| Crystal | Symmetry | System | Functional | Result | experiment |
|---|---|---|---|---|---|
| moissanite-6H (SiC) | - | - | DFT-PBE | E<sub>f</sub> -0.27 eV per atom | formation enthalpy -65.2 kJ/mol (6H, 298 K) |
| ordered In<sub>0.5</sub>Ga<sub>0.5</sub>N | P4/mmm | on the lattice of InScN2 | DFT-PBE | stiffness matrix element C33 175.3 GPa; stiffness matrix element C44 122.8 GPa | - |
| PtNiAl2 | Pmn21 | -3% uniaxial strain along [010] | DFT-PBE | atomic volume 13.9 Å3/atom | - |
| L12 Fe3Pt | Pm-3m | - | DFT-PBEsol | atomic volume 12.4 Å3/atom | volume 14.49 Å³/atom (diffraction) |